Simulation summary

| compound | space group | case | expt. | method | remark | result |
|---|---|---|---|---|---|---|
| baddeleyite (zirconium(IV) oxide) | - | - | shear modulus 97 GPa (monoclinic, polycrystal, extrapolated to zero porosity), Young's modulus 241 GPa (monoclinic), Poisson's ratio 0.3 (monoclinic, ceramic) | HSE06 | - | modulus of elasticity in shear (isotropic) 95.7 GPa; E (polycrystalline average) 249 GPa; Poisson's ratio (polycrystalline average) 0.300; elastic stiffness coefficient c$_{11}$ 344 GPa; elastic stiffness coefficient c$_{12}$ 177 GPa; elastic stiffness coefficient c$_{13}$ 106 GPa |
| columbium (Nb) | - | - | longitudinal speed of sound 4.92 km/s (polycrystal, 293 K), transverse speed of sound 2100 m/s (bcc), Debye temperature 275 K (bcc, 298 K) | OFR2 | - | longitudinal wave velocity v$_{l}$ 5.02 km s⁻¹; shear-wave speed 1.82 km s⁻¹; Debye temperature (Θ$_{D}$) 231 K |
| zinc-blende boron nitride | - | - | a = 3.615 Å (zincblende, 298 K) | revPBE+D3 | - | lattice constant a 3.602 angstrom |
| CsLu$_{7}$Se$_{11}$ | #64 | - | a = 15.849, b = 13.858, c = 19.509 Å (293 K, diffraction, on the paper's own axes) | BLYP | - | lattice constant a 16.400 angstrom; b-axis lattice constant 14.219 angstrom; lattice parameter c 20.031 angstrom |
| 1T-PtS2 | P-3m1 | - | PtS2 (P-3m1): highest zone-centre phonon 343 cm⁻¹ (film, Raman) | LAK | without LO-TO splitting | top zone-centre optical mode 330 cm-1 |
| Zr3Al | Pm-3m | - | - | revPBE+D3 | - | K$_{0}$ 109 GPa |
| Rb$_{2}$In$_{2}$(Te$_{4}$O$_{10}$)(TeO$_{3}$)$_{2}$ | #2 | with r2SCAN cell and atomic positions | - | B3LYP | - | calculated E$_{g}$ 4.7 eV |
| RbPSe$_{6}$ | #29 | lattice parameters and atomic positions from r2SCAN+rVV10 | - | G0W0@PBE | - | calculated direct gap E$_{g}$^dir 2.79 eV |
| celestine (strontium sulphate) | #62 | - | formation enthalpy -1444.7 kJ/mol, or -2.4956 eV/atom (298 K) | PET-OMATPES (a learned potential that was trained on r²SCAN), at its own relaxed structure and not DFT's | - | formation energy per atom -2.4 eV atom⁻¹ |
| YVO4 | I41/amd | - | a = 7.12, c = 6.29 Å (zircon) | BLYP | - | lattice constant a 7.250 angstrom; lattice parameter c 6.377 angstrom |
| CsCl-type YIr | - | - | formation enthalpy -132 kJ/mol (powder, direct synthesis calorimetry at 1473 K) | LAK | - | formation energy per atom -0.9 eV atom⁻¹ |
| chromium dichloride (CrCl$_{2}$) | #58 | - | formation enthalpy -395.4 kJ/mol, or -1.366 eV/atom (orthorhombic, 298 K) | MS2 | - | formation energy per atom -1.2 eV atom⁻¹ |
| lacunar spinel GaV4Se8 | F-43m | - | volume 20.02 Å³/atom (diffraction) | rev-vdW-DF2 | - | volume 20 Å³/atom |
| Mn7SiO12 | I41/acd | - | - | r²SCAN0 | - | spin contribution to the Mn magnetic moment 4.31 μ_B |
| alpha-P4S3 | Pnma | - | formation enthalpy -37 kcal/mol (298 K) | HSEsol | - | formation energy per atom -0.2 eV atom⁻¹ |
| ZnWO4 | P2/c | - | - | revPBE+D3 | the highest of several in any direction | LO phonon frequency at Γ 872 cm-1 |